Computed values

ordered Ge0.75Si0.25 (P-4m2) was studied in PET-OMAD-S (machine-learned potential), where its modulus of rigidity (Hill average) equals 42.72 GPa, its Young's modulus (Voigt–Reuss–Hill average) equals 106.5 GPa, its C11 equals 134.5 GPa, its C12 equals 26.79 GPa, its C13 equals 49.29 GPa and its C33 equals 110.4 GPa. Within GLLB-SC, Mo4SeTe7 (P3m1) is found to have an electron effective mass of 0.78 m_e. Within DFT-PBE, ordered Ta0.5Nb0.5B (R-3m) is found to have a V/N of 12.2 A^3/atom. Within DFT-r2SCAN, Al2 As2 Ga2 P1 Sb1 (Aem2) (-1.5% biaxial strain in the (010) plane) is found to have an electron effective mass of 0.16 m_e. Within DFT-r2SCAN, Hf1 N4 Nb1 Ti2 (P2/m) (+2.25% shear strain between [100] and [010]) is found to have a computed band gap of 0.00 eV. Within PBE+D3(BJ), S2 Se2 V1 W1 (P3m1) is found to have a magnetic moment of 0.13 Bohr magnetons per atom. Within SevenNet-l3i5 (machine-learned potential), ordered Hf0.25Zr0.75Se2 (Cmmm) (remark: doubtful: it relaxed to a cell whose proportions differ from the given one's by over 8%) is found to have a V/N of 23.6 A^3/atom. Cr1 N4 V1 W2 (Pmm2) (+2% uniaxial strain along [100]) was studied in DFT-PBE, where its longest N–X distance (X = first-shell neighbor) equals 2.158 angstrom and its average strain perpendicular to the loading direction equals -0.465 %. HfSnSi2O8 (Pm) was studied in DFT-PBE, where its V/N equals 10.3 A^3/atom. hexagonal-diamond Ge (P63/mmc) (-1% biaxial strain in the (0001) plane) was studied in DFT-PBE, where its unit cell dimension a equals 4.024 angstrom, its unit cell dimension c equals 6.717 angstrom, its crystallographic density Dx equals 5.123 g/cm³, its mean NN distance equals 2.475 angstrom, its shortest Ge–neighbor distance in the first coordination shell equals 2.475 angstrom and its longest Ge–X distance (X = first-shell neighbor) equals 2.503 angstrom. Experimentally, Ge (P63/mmc) has a = 3.986, c = 6.577 Å (nanostructure, synchrotron X-ray diffraction). Experimentally, unstrained Ge (diamond structure, Fd-3m) has a density of 5.4 g/cm³. Within DFT-PBEsol, Al1 Tc2 (I4/mmm) (-2.25% uniaxial strain along [001]) is found to have a V/N of 13.7 A^3/atom. ordered Zr0.5Ti0.5O2 (C2/m) was studied in DFT-PBE, where its computed smallest valence-to-conduction band gap at the same k-point equals 2.882 eV. When Zr0.5Ti0.5O2 (alloy, Pbcn) is measured, the band gap is 3.65 eV (diffuse reflectance at room temperature). As1 Cd4 Cu4 P3 (P-43m) was studied in DFT-PBE, where its V/N equals 18.7 A^3/atom. Within DFT-PBE, ordered SnS0.5Se0.5 (Pmm2) (-0.75% uniaxial strain along [001]) is found to have a longest Sn–X distance (X = first-shell neighbor) of 3.227 angstrom and an average strain perpendicular to the loading direction of 0.181 %. Within DFT-PBEsol, Ge1 N4 Si1 Zn2 (Pc) is found to have an electron effective mass of 0.26 m_e. B6 Pt1 Rh5 (R32) (+1% biaxial strain in the (0001) plane, other dimensions held) was studied in DFT-PBEsol, where its N(E) within ~0.4 eV of EF equals 0.241 states/eV per atom, its E_strained − E_unstrained equals 4.110 meV per atom and its ⟨σ∥⟩ (tension positive) equals 6.595 GPa.